- CrZr2N (No. 166): DFT-r2SCAN density 6.135 g/cm³, mean distance to the nearest neighbour 2.467 Å, lattice constant a 3.226 Å, lattice constant c 22.39 Å, mean distance from the Cr site to its 12 nearest neighbours 3.147 Å
- PtZnLa2O6 (No. 148): DFT-HSE06 calculated band gap 3.53 eV
- NaHSe (No. 107): r2SCAN+rVV10 mean electron mass 0.32 m_e
- Ga4InAgTe2S2Se4 (No. 3): SevenNet-0 (machine-learned potential) highest zone-centre vibration of the computed cell 257.7 cm⁻¹, energy of mixing from AgInGa4S4Se4 and AgInGa4Te4Se4 in the P-42m structure -3.28 meV/atom
- MgZn2STe2 (Imm2): DFT (LDA) calculated band gap 1.16 eV
- GaAl2P2As (I-4m2): DFT-PBEsol elastic constant C13 60.10 GPa, elastic constant C33 123.5 GPa, elastic constant C44 57.91 GPa, Poisson's ratio (Hill average) 0.264, Vickers hardness (empirical estimate) 6.878 GPa, longitudinal speed of sound in a polycrystal 6.446 km/s
- ZnTaGe2 (No. 129): DFT-r2SCAN density of states within about 0.2 eV of the Fermi level 0.427 states/eV per atom
- MoZrN (No. 129), at 16 gigapascals: DFT-HSE06 (remark: without LO-TO splitting) top optical phonon 622 cm-1
- ZnRh2Ca2 (No. 71): DFT-HSE06 (remark: without LO-TO splitting) top optical phonon 230 cm-1
- AlCu4W (No. 65): DFT-PBEsol bulk modulus 180 GPa
- MnO (No. 36): r2SCAN+rVV10 volume 12.7 Å³/atom; vs experiment: MnO (Fm-3m): volume = 10.98 Å³/atom (diffraction)
- Cd2ZnO3 (No. 36): DFT-r2SCAN mean electron mass 0.08 m_e
- Ga4MgSr (No. 187): DFT-HSE06 lowest optical phonon at the zone centre (negative if imaginary) 82.33 cm⁻¹
- Zn6NbZrY4 (No. 12): vdW-DF-cx energy of formation -0.17 eV/atom
- Mg2CdHgSe4 (Pm), +1.5% biaxial strain in the (100) plane: DFT-HSE06 calculated smallest direct gap 1.725 eV
- GaLu3N (No. 221): DFT-r2SCAN energy of formation -1.13 eV/atom